First-principles data

With mBEEF, we obtain for orthorhombic PtAu (Cmmm, No. 65) a volume of 15.9 Å³ per atom.
Calculations on orthorhombic Hf₃NiN (Cmcm, No. 63) with PBEsol yield a volume of 15.2 Å³ per atom.
With PET-OMAD-S (machine-learned potential), we obtain for tetragonal ZrGeO₄ (P4/nbm, No. 125) (biaxial ε_∥ = +2%, (001) plane) a volume of 10.5 Å³ per atom. When unstrained ZrGeO4 (I41/a) is measured, the volume is 10.41 Å³/atom (diffraction).
Calculations on tetragonal Hf₅MoCo₄ (P4/mmm, No. 123) with r2SCAN yield a volume of 16.4 Å³ per atom.
Calculations on triclinic C₄H₆Cl₁₀Ge₄ (P1̄, No. 2) (uniaxially strained by +1% along [010]) with rVV10 yield a volume of 19.0 Å³ per atom.
With r2SCAN, we obtain for cubic AuSnSb (F4̄3m, No. 216) a volume of 26.1 Å³ per atom.
Calculations on C18H12AgS12 (P-1) with r²SCAN+D3(BJ) yield a volume of 12.7 Å³ per atom.
With SevenNet-0 (machine-learned potential), we obtain for Rb4Ta3NbO12 (Im-3m) a volume of 13.6 Å³ per atom.
Calculations on trigonal PdNi₆Au₂In₃ (P3m1, No. 156) with PBEsol yield a volume of 14.3 Å³ per atom.
With HSE06, we obtain for orthorhombic Hf₂ZrCrN₄ (Pmmm, No. 47) a volume of 11.2 Å³ per atom.
Calculations on tetragonal InGa₂Al₂P₅ (I4̄m2, No. 119) (biaxial ε_∥ = -1.5%, (001) plane) with PBEsol yield a volume of 20.9 Å³ per atom.
Calculations on tetragonal GaScIn₂N₄ (I4̄m2, No. 119) with r2SCAN yield a volume of 11.7 Å³ per atom.